Q: What does r2SCAN0 give for Ca2InNbO6 [P21/c]?
A: The electronic permittivity is 3.92.

Experimentally, FeSO4·H2O (C2/c) has a volume of 10.12 Å³/atom (298 K, diffraction).
Q: What does HSE06+D3 give for szomolnokite (FeSO4·H2O) [C2/c] (remark: D3 may have made this false)?
A: The volume is 10 Å³ per atom.

Task: estimate the BLYP result for spinel Cr2ZnS4 (remark: the highest polar mode's).
Answer: TO phonon at Γ 335 cm⁻¹

Experimentally, Sr2CaWO6 (P21/c) has a volume of 13.84 Å³/atom (293 K, diffraction).
Q: What does HSE06+D3 give for Sr2CaWO6 [P21/c]?
A: The volume is 13 Å³ per atom.

When ZrBaO3 (Pm-3m) is measured, the highest zone-centre phonon is 516 cm⁻¹ (cubic perovskite, single crystal, infrared reflectivity with Kramers-Kronig analysis).
Q: What does vdW-DF3-opt2 give for cubic ZrBaO3 [Pm-3m] (remark: without LO-TO splitting)?
A: The highest zone-center phonon frequency is 504 cm⁻¹.

In experiments on CoS2 (Pa-3), the band gap is 0 eV (a metal, no gap).
Task: estimate the revPBE+D3 result for CoS2 [Pa-3].
Answer: calculated band gap 0.0 eV

Measurements on SnCl2 (Pnma) find a band gap of 3.9 eV.
Q: What does HSEsol give for cotunnite-type SnCl2 [Pnma]?
A: The calculated least direct gap is 4.01 eV.

When CrNaSi2O6 (C2/c) is measured, the bulk modulus is 127.5 GPa (single crystal, single-crystal X-ray P-V data to 9.28 GPa).
Q: What does r2SCANh give for kosmochlor (CrNaSi2O6)?
A: The bulk modulus is 137 GPa.

In experiments on Sc3In (P63/mmc), a = 6.421, c = 5.183 Å (diffraction).
Task: estimate the optB86b-vdW result for hexagonal Sc3In [P63/mmc].
Answer: lattice constant a 6.351 Å and lattice constant c 5.170 Å

Experiment gives GaPd (P213) a formation enthalpy of -143.2 kJ/mol (powder, direct synthesis calorimetry).
Q: What does vdW-DF2 give for FeSi-type GaPd?
A: The formation energy is -0.4 eV per atom.

Experimentally, Mg2Si (Fm-3m) has a Debye temperature of 450 K (300 K).
Q: What does RPBE give for Mg2Si [Fm-3m]?
A: The longitudinal speed of sound is 7.57 km/s, the transverse speed of sound is 4.79 km/s and the Debye temperature is 559 K.

Q: What does DD-r2SCANH with spin-orbit coupling give for Tl4Nb2S11 [P-1] (on the r2SCAN+rVV10 structure)?
A: The calculated band gap is 2.0 eV.

As measured, Pt2Nd (Fd-3m) has a formation enthalpy of -293.8 kJ/mol (powder, direct synthesis calorimetry).
Task: estimate the HSE06, corrected for spin-orbit coupling result for cubic Pt2Nd [Fd-3m].
Answer: formation energy -1.1 eV per atom

Q: What does rVV10 give for CdCl2-type NiI2 [R-3m] (remark: in its own antiferromagnetic order)?
A: The net magnetic moment is 0.0 μB per atom.

Q: What does LDA give for La4FeSb2S10 [Pbcm]?
A: The spin moment of Fe is 2.71 μB.

As measured, CdGeAs2 (I-42d) has a shear modulus of 28 GPa, a Young's modulus of 76.2 GPa, a Poisson's ratio of 0.315, a C11 of 94.5 GPa (chalcopyrite, single crystal, 290 K, ultrasonic wave velocity), a C12 of 60.5 GPa (single crystal) and a C13 of 59.7 GPa (tetragonal, single crystal, 298 K).
Q: What does rVV10 give for chalcopyrite CdGeAs2 [I-42d]?
A: The isotropic shear modulus is 24.8 GPa, the isotropic Young's modulus is 64.0 GPa, the isotropic Poisson's ratio is 0.292, the elastic constant C11 is 75.5 GPa, the elastic constant C12 is 39.7 GPa and the elastic constant C13 is 41.1 GPa.